* rutile germanium(IV) oxide in P4$_{2}$/mnm, no. 136: r2SCAN, at 300 K with vibrations atomic volume 9 Å³/atom [experiment: volume = 9.20 Å³/atom (diffraction)]
* tetragonal spinel manganomanganic oxide: r2SCAN (remark: the highest of several in any direction; with HSE06's ε∞) Γ-point LO phonon wavenumber 708 cm^-1
* CuRbS$_{3}$Zr in Cmcm, no. 63: r2SCAN0 formation energy per atom -1.6 eV per atom
* half-Heusler BiGdPd: r2SCAN unit-cell parameter a 6.730 Å [experiment: a = 6.691 Å (300 K, powder X-ray diffraction)]
* Bi2MoO6 in P21/c: HSEsol theoretical direct gap E$_{g}$^dir 3.72 eV
* ZrSiS in P4/nmm: r2SCAN0 B$_{0}$ 143 GPa [experiment: bulk modulus = 141 GPa (tetragonal PbFCl-type, high-pressure synchrotron XRD)]
* CdCl2-type iron dichloride: r2SCAN0 theoretical E$_{g}$ 4.9 eV
* OsTe2 in Pa-3: LDA formation energy per atom -0.1 eV per atom
* double perovskite Ba2MgWO6 in Fm-3m: revPBE static dielectric constant 28 [experiment: static permittivity = 19 (complex perovskite, at microwave frequency)]
* chalcopyrite silver thioaluminate in I$\bar{4}$2d, no. 122: PBE0 atomic volume 21 Å³/atom [experiment: volume = 20.80 Å³/atom (diffraction)]
* disilver dimolybdate (Ag$_{2}$Mo$_{2}$O$_{7}$) in P$\bar{1}$, no. 2: r2SCAN+rVV10 formation energy per atom -1.6 eV per atom
* Cs3Nb2AsSe11 in Cc: SCAN atomic volume 33 Å³/atom [experiment: volume = 31.08 Å³/atom (diffraction)]
* BBr$_{3}$O$_{7}$Pb$_{7}$ in C2/c, no. 15: rVV10 unit-cell parameter a 16.407 Å, lattice parameter b 9.070 Å, unit-cell edge length c 21.532 Å, crystallographic angle β 96.85 deg
* orthorhombic dibarium silicate in Pnma, no. 62: SCAN theoretical direct gap E$_{g}$^dir 5.41 eV
* orthorhombic elemental iodine: PBE (remark: it relaxed far from the starting structure) unit-cell parameter a 9.093 Å, unit-cell edge length c 9.824 Å [experiment: a = 7.159, b = 4.691, c = 9.801 Å (100 K, diffraction, on the paper's own axes)]
* W18O49 in P2/m: rVV10 formation energy per atom -2.3 eV per atom [experiment: formation enthalpy = -13800 kJ/mol, or -2.13 eV/atom (monoclinic)]
* olivine-type lithium nickel phosphate: r2SCAN (remark: the highest of several in any direction; with HSE06's ε∞) Γ-point LO phonon wavenumber 1178 cm^-1
* cubic gadolinium sesquioxide: BLYP atomic volume 16 Å³/atom [experiment: volume = 15.70 Å³/atom (diffraction)]
* Br$_{2}$CuO$_{2}$Sr$_{2}$ in I4/mmm, no. 139: PBE0 formation energy per atom -2.1 eV per atom
* aluminate sodalite Al$_{6}$Ca$_{4}$O$_{16}$W in I$\bar{4}$3m, no. 217: r2SCAN0 shear modulus of a randomly oriented polycrystal 39.0 GPa, E$_{iso}$ 103 GPa, isotropic Poisson ratio ν 0.316, elastic stiffness constant C$_{11}$ 120 GPa, elastic stiffness constant C$_{12}$ 79.4 GPa, elastic stiffness constant C$_{13}$ 79.4 GPa
* AlBO$_{4}$Pb in Pnma, no. 62: r2SCAN unit-cell parameter a 7.026 Å, lattice parameter b 5.747 Å, unit-cell edge length c 8.044 Å [experiment: a = 6.921, b = 5.713, c = 8.021 Å (diffraction, on the paper's own axes)]
* BST 50/50 (BaSrTi$_{2}$O$_{6}$) in Fm$\bar{3}$m, no. 225: r2SCANh theoretical E$_{g}$ 3.0 eV [experiment: Ba0.5Sr0.5TiO3 (alloy, Pm-3m): optical gap = 3.2 eV (film, spin-coated at 8000 rpm on Si, annealed at 850 C, Tauc plot from reflectance)]
* β-nickel sulphide: HSE06 magnetization M 0.0 μB per atom
* post-perovskite CaO$_{3}$Pt: RPBE theoretical E$_{g}$ 1.2 eV
* bytízite (Cu$_{3}$SbSe$_{3}$): PBE atomic volume 21 Å³/atom [experiment: volume = 20.70 Å³/atom (diffraction)]
* GeIn$_{2}$Na$_{2}$S$_{6}$ in Cc, no. 9, after r2SCAN+rVV10 structural relaxation: DD-r2SCANH with spin-orbit coupling theoretical E$_{g}$ 4.2 eV [experiment: band gap = 3.17 eV (powder, 298 K, UV-vis diffuse reflectance)]
* B2 LuIr in Pm-3m: PET-OMat (a learned potential that was trained on PBE), at its own relaxed structure and not DFT's formation energy per atom -1.0 eV per atom [experiment: formation enthalpy = -171 kJ/mol, or -0.886 eV/atom (298 K, high temperature calorimetry)]
* InNaO$_{6}$Te$_{2}$ in Pbca, no. 61: PBEsol unit-cell parameter a 8.108 Å, lattice parameter b 13.614 Å, unit-cell edge length c 10.745 Å [experiment: a = 8.265, b = 13.568, c = 10.673 Å (298 K, diffraction, on the paper's own axes)]
* cubic strontium titanium trioxide in Pm$\bar{3}$m, no. 221: optB88-vdW shear modulus of a randomly oriented polycrystal 115 GPa, E$_{iso}$ 284 GPa, isotropic Poisson ratio ν 0.236, elastic stiffness constant C$_{11}$ 333 GPa, elastic stiffness constant C$_{12}$ 102 GPa, elastic stiffness constant C$_{13}$ 102 GPa [experiment: shear modulus = 115 GPa, Young's modulus = 267 GPa, Poisson's ratio = 0.226 (perovskite, 298 K, Hill average of single-crystal elastic constants, ultrasonic pulse), C11 = 311.6 GPa (cubic perovskite, single crystal, 295 K, resonant ultrasound spectroscopy), C12 = 102.7 GPa (single crystal, 300 K)]
* orthorhombic BaI2 in Pnma: revTPSS unit-cell parameter a 8.916 Å, lattice parameter b 5.320 Å, unit-cell edge length c 10.729 Å [experiment: a = 8.922, b = 5.304, c = 10.695 Å (quoted from Brackett et al., on the paper's own axes)]
* corrosive sublimate (HgCl$_{2}$) in Pnma, no. 62: r2SCAN atomic volume 28 Å³/atom [experiment: volume = 27.37 Å³/atom (diffraction)]
* platinum manganese (MnPt) in P4/mmm, no. 123: r2SCAN atomisation energy per atom 5.21 eV per atom